Simulation summary

LaRu$_{2}$As$_{2}$ in #139 | optB88-vdW | near-Fermi-level density of states (DOS, window half-width ≈ 0.2 eV) 0.555 states/eV per atom
BeCd$_{3}$Zn$_{2}$S$_{6}$ in #156 | DFT-PBEsol | hole eff. mass (directional harmonic avg.) 0.429 mₑ | Voigt–Reuss–Hill shear modulus 23.41 GPa | VRH-averaged elastic modulus E 63.06 GPa | elastic stiffness constant C$_{11}$ 93.69 GPa | elastic stiffness constant C$_{12}$ 51.53 GPa
B2 AuZn | DFT-PBE | near-Fermi-level density of states (DOS, window half-width ≈ 0.2 eV) 0.245 states/eV per atom | average v$_{F}$ 14.53 10⁵ m/s
NiPSe$_{3}$ (nickel phosphorus triselenide) in #146, (0001) in-plane biaxial strain of +1.5%, no out-of-plane cell relaxation | rev-vdW-DF2 | maximum spin magnetic moment on a single atom 0.902 Bohr magnetons | elastic strain energy 4.280 meV atom⁻¹ | average of the two in-plane principal stresses (tension taken as positive) 2.210 GPa
FeBr$_{2}$ (iron(II) bromide), isolated sheet, +2% in-plane biaxial strain | DFT-PBEsol | near-Fermi-level density of states (DOS, window half-width ≈ 0.2 eV) 0.941 states/eV per atom | spin polarization P close to the Fermi level -100 % | maximum spin magnetic moment on a single atom 3.461 Bohr magnetons | elastic strain energy 4.504 meV atom⁻¹ | average in-plane stress (tensile positive) 0.934 N/m
HfTiSe2Te2, sheet, on the lattice of HfZrSe2Te2 | DFT-PBE (remark: doubtful) | near-Fermi-level density of states (DOS, window half-width ≈ 0.2 eV) 0.239 states/eV per atom
HfNb$_{2}$N$_{3}$ in #164 | DFT (r2SCAN) | cell parameter a 3.139 angstrom | unit-cell parameter c 7.726 angstrom | mass density 10.24 g/cm^3 | average nearest-neighbor distance 2.214 angstrom | d$_{min}$(Nb–first shell) 2.214 angstrom | largest Nb–ligand distance in the first coordination shell 2.242 angstrom
low cristobalite (silica) | Vashishta (force field) | mean atomic volume 13.5 Å³ per atom [observed: volume = 14.35 Å³/atom (diffraction)]
ordered WGe$_{0.2}$Si$_{1.8}$ in #42 | DFT-PBE | cell parameter a 4.586 angstrom | cell parameter along the b axis 22.92 angstrom | unit-cell parameter c 7.907 angstrom | mass density 9.947 g/cm^3 | average nearest-neighbor distance 2.613 angstrom | d$_{min}$(W–first shell) 2.608 angstrom
marcasite-type RuP2 in Pnnm, +3% uniaxial strain along [100] | MACE-MPA-0+D3(BJ) (machine-learned potential) | mean atomic volume 14.4 Å³ per atom [observed: unstrained RuP2 (Pnnm): volume = 14.42 Å³/atom (diffraction)]
SnSi$_{2}$Ge$_{3}$ in #119, (001) in-plane biaxial strain of +0.75% | GFN1-xTB (tight binding) (remark: without LO-TO splitting) | highest phonon wavenumber at q = 0 (without LO–TO splitting) 336 cm⁻¹
Sc$_{3}$GaAl$_{2}$N$_{6}$ in #8 | DFT (r2SCAN) | mass density 3.768 g/cm^3 | average nearest-neighbor distance 1.949 angstrom | cell parameter a 11.92 angstrom | cell parameter along the b axis 3.339 angstrom | unit-cell parameter c 7.785 angstrom | β (conventional cell) 103.0 deg
ordered Hf$_{0.25}$Ti$_{0.75}$O$_{2}$ in #21, (100) in-plane biaxial strain of -3% | DFT-PBEsol | computed band-gap energy 2.13 eV
LaLi$_{2}$InO$_{4}$ in #12, pressurized to 10 GPa | PET-OMat-S (machine-learned potential) | mean atomic volume 11.7 Å³ per atom
Ba$_{3}$HfTi$_{2}$O$_{9}$ in #123, +2% strain applied along the [001] axis | DFT-PBE | hole eff. mass (directional harmonic avg.) 1.781 mₑ | elastic strain energy 3.818 meV atom⁻¹ | longitudinal stress in uniaxial tension (+) or compression (−) 4.558 GPa
NiPd in P-3m1, -1.5% uniaxial strain along [1-100] | DFT-PBE | magnetic moment per atom 0.51 Bohr magnetons per atom
Ti$_{2}$SnO$_{6}$ in #21 | DFT-PBEsol | computed minimum vertical band gap 3.545 eV
Na$_{2}$FeCoAs$_{2}$ in #115 | DFT-PBE | enthalpy of formation -0.33 eV atom⁻¹
Nd2Fe4Cu2P5 in I4/mmm | DFT-PBE | mean atomic volume 14.8 Å³ per atom
WCrS$_{2}$Se$_{2}$ in #156, strained +3.38% in shear between [11-20] and [0001] | rev-vdW-DF2 | elastic strain energy 1.040 meV atom⁻¹ | tangential stress 0.508 GPa
WAl$_{5}$ in #182 | PET-OMat-S (machine-learned potential) | mean atomic volume 15.4 Å³ per atom
InGaNAs in #156 | RPBE+D3 (remark: doubtful: it includes the strain energy of another functional's geometry) | enthalpy of formation -0.01 eV atom⁻¹
ordered Zr$_{0.5}$Ti$_{0.5}$Cu in #99, (001) in-plane biaxial strain of +1%, no out-of-plane cell relaxation | EAM (force field) | elastic strain energy 2.302 meV atom⁻¹ | average of the two in-plane principal stresses (tension taken as positive) 2.348 GPa
In$_{2}$ScAlO$_{4}$ in #164 | DFT (r2SCAN) | computed band-gap energy 0.00 eV